Within r2SCAN0, CdZn7S5Se3 [P3m1] is found to have a computed electronic band gap of 3.37 eV.

Experiment gives unstrained CaTiO3 (I4/mcm) a volume of 11.76 Å³/atom (298 K, diffraction). tetragonal CaTiO3 [I4/mcm] (+0.75% uniaxial strain along [110]) was studied in r2SCAN+D3(BJ), where its atomic volume equals 11.1 A^3/atom.

Experimentally, unstrained CoTiO3 (R-3) has a band gap of 2.25 eV. Within GW (G0W0@HSE06), CoTiO3 [Pnma, #62] (on the lattice of MnTiO3) is found to have a computed electronic band gap of 2.78 eV.

Sn4S2Se5Te [P3m1, #156] was studied in r2SCAN meta-GGA (remark: doubtful: it includes the strain energy of another functional's geometry), where its enthalpy of formation equals -0.37 eV atom⁻¹.

Within r2SCAN meta-GGA, SrP [C2/m] is found to have a calculated density of 3.133 g/cc, a mean nearest-neighbor separation of 2.738 angstrom, a cell parameter a of 15.36 angstrom, a length of lattice vector b of 4.491 angstrom, a c lattice constant of 7.458 angstrom and a β angle of the conventional unit cell of 102.1 degrees.

Within r2SCAN+rVV10, MoSn2S5Se [Cm, #8] is found to have an enthalpy of formation of -0.54 eV atom⁻¹.

MgSc2SiO6 [R-3] was studied in r2SCAN meta-GGA, where its calculated density equals 4.022 g/cc, its mean nearest-neighbor separation equals 1.871 angstrom, its cell parameter a equals 5.192 angstrom, its c lattice constant equals 12.64 angstrom and its ⟨dNN⟩ (Sc site, 3-fold coordination) equals 2.061 angstrom.

Within r2SCAN+rVV10+SOC, OsO2F4 [P61] (+1% biaxial strain in the (0001) plane) is found to have a computed electronic band gap of 2.34 eV.